Calculated properties

Crystal  Space group  Case  experimental value  Functional  Remark  Result
magnesium metagermanate  R3, no. 146  -2.4% biaxial strain parallel to (0001)  unstrained MgGeO3 (Pbca): optical gap = 5.68 eV (polycrystal, 295 K, diffuse reflectance)  r²SCAN  -  theoretical lowest direct bandgap 3.667 eV
Hg4S3Te  Pm  -  -  GGA-PBEsol  doubtful  average distance from each atom to its closest neighbor 2.571 Å; lattice constant c 7.387 Å
As3Ir4MnY2  P-4m2, no. 115  -  -  r²SCAN  not the ground state  N(E) within ~0.2 eV of E_F 0.436 states/eV per atom; spin polarization near the Fermi level -31.81 %; highest spin magnetic moment among all atomic sites 3.575 μ_B
O6SnSrTe  P312, no. 149  -  -  GGA-PBEsol  -  volume 14.6 A^3/atom
Ga2Se2Te  I4_1md, no. 109  -  -  r²SCAN+D3(BJ)  doubtful  CBM effective mass 0.41 mₑ
Ti8Al4CN3  P-3m1  -3% uniaxial strain along [1-100]  -  r²SCAN  -  a-axis lattice constant 2.936 Å; lattice constant c 27.48 Å; mass per unit volume 4.335 g/cm^3; average distance from each atom to its closest neighbor 2.247 Å; smallest first-neighbour distance of aluminum 2.819 Å; maximum first-shell Al–neighbour separation r_max 3.015 Å
half-Heusler CuMgSb  -  +1.5% biaxial strain parallel to (001)  unstrained CuMgSb (F-43m): volume = 19.55 Å³/atom (diffraction)  PET-OMat-S (machine-learned potential)  -  volume 20.5 A^3/atom
Ga5LaPt  P4/mmm, no. 123  -  -  DFT-LDA  doubtful  N(E) within ~0.2 eV of E_F 0.441 states/eV per atom